Simulation summary

[PBEsol] SnBi2Te4, isolated sheet (remark: without LO-TO splitting): highest Γ-point phonon frequency = 146 1/cm
[LAK] neodymium orthoferrite (NdFeO3) [Pm-3m, no. 221] (remark: not the ground state): theoretical band gap = 0.00 eV [experiment: NdFeO3 (orthorhombic, Pnma): optical gap 2.06 eV]
[PBE] In3GaTe2Se2 [F222, no. 22], (010)-plane biaxial strain: +0.75%: theoretical band gap = 0.00 eV
[PBEsol] hafnium disulfide (HfS2), isolated sheet: electron affinity (EA) = 5.18 eV
[r²SCAN+rVV10] Ti4HgPbC2 [P-6m2, no. 187], (11-20)-plane biaxial strain: -1%: density of states N(E) averaged over approximately E_F ± 0.2 eV = 0.352 states/eV per atom
[rigid-ion Morse (force field)] alpha-Fe2O3 [R-3c]: cell volume per atom = 9.5 Å3/atom [experiment: volume 10.06 Å³/atom (diffraction)]
[PBE] SiSn [P63mc]: heat of formation = 0.17 eV per atom
[PBE+U] CdMnCl4, isolated sheet, +2% in-plane uniaxial strain perpendicular to the shortest lattice vector: net magnetic moment μ = 0.83 μ_B/atom
[LDA] K5AgSe3 [P-62m, no. 189]: heat of formation = -0.86 eV per atom
[r²SCAN] Cu2GaAlO4 [P2/m, no. 10], pressurized to 10 GPa (remark: doubtful): harmonic mean of the directional hole effective masses = 1.028 m_0
[PBEsol] MgSn3O4 [P4mm, no. 99]: CBM effective mass = 0.46 m_0
[PBEsol] LiAuIn2Se4 [I-4]: cell volume per atom = 26.3 Å3/atom
[rev-vdW-DF2] zinc blende silicon carbide (remark: without LO-TO splitting): highest Γ-point phonon frequency = 777 1/cm [experiment: highest zone-centre phonon 797.5 cm⁻¹ (3C (zinc blende), 292 K, FTIR reflectance)]
[SCAN] YbReMnSb2 [P3m1, no. 156], +1.5% uniaxial deformation along [0001], cell otherwise fixed (remark: doubtful; 4f levels left out): theoretical band gap = 0.00 eV
[PBE] LaAlTa2S8 [C2, no. 5]: heat of formation = -1.06 eV per atom
[SevenNet-l3i5 (machine-learned potential)] GaAl2B3N6 [P3m1, no. 156]: elastic stiffness coefficient c44 = 94.22 GPa, Poisson's ratio (Voigt–Reuss–Hill average) = 0.364, empirically predicted hardness H_V = 10.06 GPa, longitudinal acoustic velocity (polycrystalline average) = 8.914 km/s, transverse elastic wave velocity in the polycrystal = 4.119 km/s, Debye temperature Θ_D from the average sound velocity = 677.9 K
[optB88-vdW] HfSSe [P3m1, no. 156], (0001)-plane biaxial strain: -1.2%: energy difference ΔE with respect to the unstrained lattice = 3.407 meV per atom, mean in-plane stress σ_∥ (positive = tensile) = -1.891 GPa
[SevenNet-0 (machine-learned potential)] Ca3O2Se [P-3m1, no. 164]: cell volume per atom = 17.9 Å3/atom
[GW (G₀W₀@PBE)] BST50 (BaSrTi2O6) [Pm, no. 6]: theoretical lowest direct bandgap = 4.255 eV [experiment: BaSrTi2O6 (alloy, Pm-3m): smallest direct gap 3.96 eV (film, optical transmittance)]
[PBE] Sn3GeSi2N8 [Pm], +1% biaxial strain in the (100) plane: energy difference ΔE with respect to the unstrained lattice = 1.944 meV per atom, mean in-plane stress σ_∥ (positive = tensile) = 2.380 GPa
[GFN1-xTB (tight binding)] GeSi4C5 [R3m, no. 160]: density of states N(E) averaged over approximately E_F ± 0.2 eV = 0.151 states/eV per atom
[LDA] MgPbAs2 [P3m1, no. 156]: cell volume per atom = 27.8 Å3/atom
[PBEsol] palladium diphosphide (PdP2) [C2/c, no. 15]: theoretical lowest direct bandgap = 0.596 eV
[r²SCAN+rVV10] Li2MnCoP2 [P-4m2, no. 115], (001)-plane biaxial strain: -0.5%: theoretical band gap = 0.00 eV